Computed values

| Crystal | Space group | Case | experiment | Method | Remark | Result |
|---|---|---|---|---|---|---|
| C18H10Cl2O2S2 | P-1 | - | volume 11.20 Å³/atom (130 K, diffraction) | rVV10 | - | V/N 10.9 Å³ per atom |
| C6Br4F8N2O6 | P-1 | - | - | r²SCAN+D3(BJ) | - | formation energy per atom -0.78 eV atom⁻¹ |
| orthorhombic CoIr$_2$Mo | Amm2, #38 | - | - | MS-B86bl | - | D(E) averaged from about 0.2 eV below to about 0.2 eV above E$_F$ 0.583 states/eV per atom; spin polarization near E$_F$ 17.74 %; maximum local spin moment 1.345 μB |
| Ta3Mo2CN4 | P3m1 | - | - | DFT (PBEsol) | - | lowest zone-centre optic mode frequency (negative when imaginary) 84.29 cm-1 |
| tetragonal ordered TaVSi$_2$As$_{1.5}$P$_{0.5}$ | I4mm, #107 | - | - | AM05 | - | D(E) averaged from about 0.4 eV below to about 0.4 eV above E$_F$ 0.286 states/eV per atom |
| triclinic As$_2$S$_3$ (diarsenic trisulfide) | P$\bar{1}$, #2 | ε$_{biax}$ = -1% in the (001) plane | unstrained As2S3 (amorphous): optical gap 2.3 eV (absorption edge, glass) | PBE0 | - | calculated energy gap 3.53 eV |
| monoclinic CdI$_4$Ta | C2/m, #12 | - | - | vdW-DF-C09 | doubtful: the cells may be in different spin or electronic states, so their differences needn't come from the stated change | V/N 33.0 Å³ per atom |
| TaMnAl2 | P4/mmm | - | - | DFT (PBEsol) | - | mass density 8.335 g cm⁻³; average nearest-neighbour interatomic distance 2.619 Å; lattice constant a 2.810 Å; unit-cell edge length c 7.312 Å; avg. NN distance at the Ta site (12 neighbors) 2.840 Å |
| trigonal CoH$_6$NaRb$_2$ | P$\bar{3}$m1, #164 | shear strain of +1.2% between the [0001] and [1$\bar{1}$00] directions | - | DD-r²SCANH | - | photon energy at which the absorption coefficient reaches 10 μm⁻¹ 8.310 eV; reflectance R at λ = 589 nm 4.453 %; n(589 nm) 1.535; k (589 nm) 0.000; n(193 nm) 1.742; k (193 nm) 0.000 |
| Ti2GaN | P63/mmc | +1.6% uniaxial strain along [1-100], other dimensions held | - | HSE06 hybrid DFT | - | D(E) averaged from about 0.2 eV below to about 0.2 eV above E$_F$ 0.328 states/eV per atom; E$_{strain}$ 3.217 meV/atom; uniaxial tensile stress (negative in compression) 4.968 GPa |
| rhombohedral NbS$_2$ (niobium disulphide) | R$\bar{3}$m, #166 | - | - | r²SCAN+D3(BJ) | - | D(E) averaged from about 0.2 eV below to about 0.2 eV above E$_F$ 0.616 states/eV per atom; ⟨v$_F$⟩ 4.373 10⁵ m/s; VRH shear modulus G 23.54 GPa; Hill Young's modulus E$_H$ 60.63 GPa; second-order elastic constant C$_{11}$ 157.3 GPa; second-order elastic constant C$_{12}$ 41.05 GPa |
| Co7Ir | P-6m2 | - | - | r2SCAN meta-GGA | - | mass density 11.17 g cm⁻³; average nearest-neighbour interatomic distance 2.484 Å; lattice constant a 5.052 Å; unit-cell edge length c 4.068 Å; avg. NN distance at the Ir site (12 neighbors) 2.526 Å |
| NaCl3 | R-3m | - | - | MS1 | - | electron effective mass 0.76 m_e |
| trigonal ordered Ga$_{0.5}$Sc$_{0.5}$N | P$\bar{3}$m1, #164 | - | - | DFT-LDA | - | calculated energy gap 2.13 eV |
| monoclinic S$_5$TaTeZr$_2$ | Cm, #8 | ε$_{biax}$ = -1% in the (001) plane | - | rVV10 | - | V/N 23.4 Å³ per atom |
| tetragonal CuMnP$_2$Y | I$\bar{4}$m2, #119 | - | - | PBEsol+DMFT | not the ground state | max. long-lived d moment (PM state) 1.782 μB; largest instantaneous d-electron local moment 2.433 μB |